Computed values

MACE-MPA-0 (machine-learned potential) gives AuAg2Cu2In7 in P2 (biaxial ε∥ = -1%, (001) plane) an atomic volume of 21.0 Å³/atom.
PET-OMAD-S (machine-learned potential) predicts that NaPt2S3 in R-3m has an atomic volume of 20.2 Å³/atom.
r2SCAN meta-GGA predicts that MoRu in P-3m1 has an atomic volume of 14.7 Å³/atom.
GGA-PBE predicts that GeWO5 in I4mm (under an applied pressure of 3 GPa) has an atomic volume of 16.1 Å³/atom.
GGA-PBEsol gives ordered Hf0.25Zr0.75O2 in P1 an atomic volume of 11.6 Å³/atom.
MACE-MPA-0 (machine-learned potential) predicts that Ru7Co in Im-3m has an atomic volume of 14.0 Å³/atom.
r2SCAN meta-GGA predicts that rock-salt ZnS has an atomic volume of 16.2 Å³/atom. When ZnS (P63mc) is measured, the volume is 19.81 Å³/atom (diffraction).
PET-OMAD-S (machine-learned potential) gives ZrTa6C7 in R-3m an atomic volume of 11.2 Å³/atom.
rigid-ion Morse (force field) gives NiO in R-3m (biaxial ε∥ = +1%, (0001) plane) an atomic volume of 9.3 Å³/atom. Measurements on unstrained NiO (Fm-3m) find a volume of 9.08 Å³/atom (diffraction).
PET-OMAD-S+D3(BJ) (machine-learned potential) predicts that RbCa2AsSe in I-4m2 has an atomic volume of 38.2 Å³/atom.
PET-OMat-S (machine-learned potential) gives L21 MnNi2Sn an atomic volume of 13.8 Å³/atom. Measurements on it find a volume of 13.91 Å³/atom (diffraction).
revPBE gives fluorite-type CoSi2 in Fm-3m (-0.5% biaxial strain in the (001) plane) an atomic volume of 12.9 Å³/atom. As measured, unstrained CoSi2 (Fm-3m) has a volume of 12.87 Å³/atom (diffraction).
GGA-PBE gives TiTaSi4 in F222 (biaxial ε∥ = -4.5%, (001) plane) an atomic volume of 13.5 Å³/atom.
GGA-PBE predicts that h-WO3 in P6/mmm (uniaxial strain ε = +0.5% along [11-20]) has an atomic volume of 15.5 Å³/atom. In the lab, unstrained WO3 (P6/mmm) shows a volume of 14.99 Å³/atom (diffraction).
PBE+U gives GdLa3AsP7 in Cc an atomic volume of 22.8 Å³/atom.
PBE+D3(BJ) gives ordered Zr0.5Ti0.5S1.5Se0.5 in P3m1 an atomic volume of 20.6 Å³/atom.
PET-MAD-S 1.6 (machine-learned potential) gives Ta2PbSiGe4 in P-42m (-1% biaxial strain in the (001) plane) an atomic volume of 25.8 Å³/atom.
GGA-PBEsol gives Pb6S5Se in C2/m (biaxial ε∥ = +1.5%, (001) plane) an atomic volume of 26.6 Å³/atom.
GGA-PBEsol gives BaHgF2Cl2 in R-3m an atomic volume of 25.1 Å³/atom.
DFT-LDA predicts that C15 NaAu2 has an atomic volume of 19.4 Å³/atom. As measured, it has a volume of 20.16 Å³/atom (diffraction).
GGA-PBE predicts that NaAuSe in Cmme has an atomic volume of 33.4 Å³/atom.
GGA-PBE gives YNi4Zn4Al4 in I4/mmm an atomic volume of 14.2 Å³/atom.
GGA-PBE gives Ca2AgGe in Amm2 an atomic volume of 26.4 Å³/atom.
MACE-MPA-0 (machine-learned potential) predicts that SiC in P63/mmc has an atomic volume of 9.1 Å³/atom. Experimentally, SiC (R3m) has a volume of 10.34 Å³/atom (diffraction).